Calculated properties

* B2 PdSc: PET-OMAD-S (machine-learned potential) volume 17.4 A^3/atom [expt.: volume 17.69 Å³/atom (diffraction)]
* NiAs-type SnAu: PET-MAD-S 1.6 (machine-learned potential) volume 23.0 A^3/atom [expt.: volume 22.35 Å³/atom (diffraction)]